Computed values

CaLa2Zn (P4/mmm), -0.8% biaxial strain in the (100) plane / PET-OMat-S (machine-learned potential) (remark: without LO-TO splitting) / highest zone-center phonon frequency 139 cm-1
wurtzite zinc oxide, strained +3% in shear between [11̄00] and [112̄0] / PET-OMat-S (machine-learned potential) (remark: without LO-TO splitting) / highest zone-center phonon frequency 513 cm-1; vs experimental value: unstrained ZnO (P63mc): highest zone-centre phonon = 551.7 cm⁻¹ (single crystal, 10 K, inelastic neutron scattering)
ZrRu₂Zn (P4/mmm, no. 123) / BEEF-vdW (remark: without LO-TO splitting) / highest zone-center phonon frequency 223 cm-1
ScZr₂MgN (P4/mmm, no. 123) / PET-OMat-S (machine-learned potential) (remark: without LO-TO splitting) / highest zone-center phonon frequency 508 cm-1